DFT results

BaAgBiSe3 [P21/m], (010) surface, 6.4 Å film by WC → calculated band gap 1.1 eV
GdH2O2Cl [P21/m] by HSE06 → calculated widest gap near the Fermi level 6.079 eV, calculated gap between filled and empty levels 6.079 eV, largest spin moment on one atom 6.949 μB
ordered CuBSTe0.5Se0.5 [C2, no. 5] by HSE06 → bulk modulus 92 GPa
ordered Ta1.5Nb1.5GaN [Cm, no. 8] by PET-OMat-S (machine-learned potential) → volume 15 Å³ per atom
ordered K0.75Rb0.25LiTe [I4mm, no. 107] by PET-OMat-S (machine-learned potential) → shear modulus (Hill average) 11.87 GPa, Young's modulus (Hill average) 29.49 GPa, highest zone-centre vibration of the computed cell 317.5 cm⁻¹, energy of mixing from RbLiTe and KLiTe in the P4/nmm structure 2.158 meV/atom, Poisson's ratio (Hill average) 0.242, longitudinal speed of sound in a polycrystal 3.253 km/s
ordered Hg0.2Zn0.8S0.2Te0.8 (100) surface [Imm2, no. 44], t_film = 6.4 Å by PBEsol → surface energy 0.3 J/m²
Cu1 Ru4 Zr5 (110) surface [P4/mmm, no. 123], t_film = 9.1 Å by r²SCAN → work function 4.2 eV
ZnB₂CrO₆ [R3̄, #148], neutral boron on the zinc site, 40-atom cell, chemical potentials of the pure elements by r²SCAN → formation energy -0.2 eV
Ba1 Ca1 O1 Sb2 Sr2 (100) surface [I4mm, no. 107], t_film = 4.9 Å by MACE-MPA-0 (machine-learned potential) → surface energy 0.5 J/m²
Bi2 Co2 Sc1 Ta1 (100) surface [Pmn21, no. 31], t_film = 8.6 Å by PBEsol → electron affinity 4.0 eV
Pt1 Rh1 V1 W1 [Pmmm, no. 47], Ni atom occupying a Pt lattice site (Ni_{Pt}), 1/8 substitution by HSE06 → density of states within about 0.4 eV of the Fermi level 0.421 states/eV per atom
ordered In0.75Ga0.25As [Amm2, no. 38], B atom occupying a Ga lattice site (B_{Ga}), 1/4 substitution by HISS → calculated widest gap near the Fermi level 0.863 eV, calculated gap between filled and empty levels 0.863 eV [measured: undoped In0.75Ga0.25As (alloy, F-43m): band gap 0.57 eV (13 K, photoluminescence)]